Simulation summary

hexagonal ScCuSi (P-62m), (10-10)-oriented surface, 21.9 Å film by GGA-PBEsol => work function 3.2 eV
orthorhombic NiB (nickel monoboride) (Cmcm) by MACE-MPA-0 (machine-learned potential) => ΔHf -0.3 eV per atom [experiment: formation enthalpy -46 kJ/mol, or -0.2384 eV/atom (quoted from thermochemical reference data)]
tetragonal LaSi2NbO8 (I-4m2) by r2SCAN meta-GGA => B0 188 GPa
BaCr2As2 (I4/mmm) by DFT-LDA (remark: not the ground state) => net magnetization 0.8 μB per atom
monoclinic ordered SnGe0.5Si0.5CN4 (Pm) by PET-OMat-S+D3(BJ) (machine-learned potential) (remark: doubtful: the cell and its end members may not have kept one structure) => ΔH_mix relative to Sn2GeSi3N8 (Pm) and Sn2GeC3N8 (Pm) 18.46 meV per atom
monoclinic ordered Hf0.5Zr0.5O2 (P21/c) by GGA-PBE => calculated lowest direct band-gap energy E_dir 3.720 eV
CdGeN2 (P3m1) by PW91 (remark: doubtful: it includes the strain energy of another functional's geometry) => ΔHf 0.2 eV per atom
orthorhombic SnGeSi (Imm2), (100)-oriented surface, 6.2 Å film, hydrogen-capped by r2SCAN meta-GGA => electron affinity χ 3.3 eV
tetragonal ordered Cd0.5Hg0.5Te (P-4m2) by HSE06 hybrid DFT (remark: doubtful: it includes the strain energy of another functional's geometry) => ΔH_mix relative to CdTe (F-43m) and HgTe (F-43m) 4.492 meV per atom
orthorhombic Ta2O5 (tantalum pentoxide) (Pmmn), (010)-oriented surface, 13.0 Å film by GGA-PBEsol => electron affinity χ 4.7 eV [experiment: Ta2O5 (phase not stated): electron affinity 3.3 eV]
Ca3NbO4 (Pm-3m) by r2SCAN meta-GGA => volume 13 Å^3/atom
tetragonal gamma-lithium aluminate, neutral missing lithium atom (V_Li), 32-atom cell, from the pure elements by GGA-PBE (remark: doubtful: it includes the strain energy of another functional's geometry) => E_f 5.2 eV